WGeSi (space group Ibam), +2.4% [010] uniaxial strain, lateral dimensions fixed; r2SCAN meta-GGA; mean distance to the nearest neighbour 2.616 Å; shortest distance from Si to its first shell of neighbours 2.615 Å; longest distance from Si to its first shell of neighbours 2.781 Å
Ta<sub>2</sub>O<sub>5</sub> (space group Cmmm), +3% [001] uniaxial strain; MACE-MPA-0 (machine-learned potential); volume 15 Å³/atom [experiment: unstrained Ta2O5 (Pmmm): volume 12.73 Å³/atom (diffraction)]
Pr<sub>2</sub>O<sub>3</sub> (space group P-3m1), +0.5% [0001] uniaxial strain; DFT (PBEsol); volume 15 Å³/atom [experiment: unstrained Pr2O3 (P321): volume 15.40 Å³/atom (diffraction)]
SnO<sub>2</sub> (space group P3<sub>2</sub>21); PW91; calculated smallest direct gap 1.649 eV [experiment: SnO2 (P42/mnm): band gap 3.5 eV (approximate)]
cubic SnTe; AM05; volume 32 Å³/atom [experiment: volume 31.45 Å³/atom (diffraction)]
ZrTaAlC (space group P3m1); DFT-LDA; density of states within about 0.4 eV of the Fermi level 0.355 states/eV per atom
CsMnF<sub>5</sub> (space group Pmc2<sub>1</sub>); PBE+U; lattice constant a 5.499 Å; lattice constant b 8.140 Å; lattice constant c 11.53 Å
HfO<sub>2</sub> (space group C2/m), biaxially strained by +1.6% in the (100) plane, cell otherwise fixed; vdW-DF2; energy relative to the unstrained cell 8.512 meV/atom; mean in-plane stress, positive in tension 5.358 GPa
InGa4As5 (space group R3m), +1.6% uniaxial strain along [1-100], other dimensions held; PET-OMat-S (machine-learned potential); energy relative to the unstrained cell 2.046 meV/atom; uniaxial stress, positive in tension 1.624 GPa
In4TeSe2S (space group P3m1), P3m1 order with 12% unlike pairs; HSE06@PBE; calculated band gap 0.7 eV
ScSn<sub>2</sub>NbO<sub>6</sub> (space group P4/mmm); MACE-MPA-0 (machine-learned potential) (remark: without LO-TO splitting); highest zone-center phonon 696 cm-1
MoO<sub>3</sub>, 2D sheet; DFT (PBE); electron affinity 6.6 eV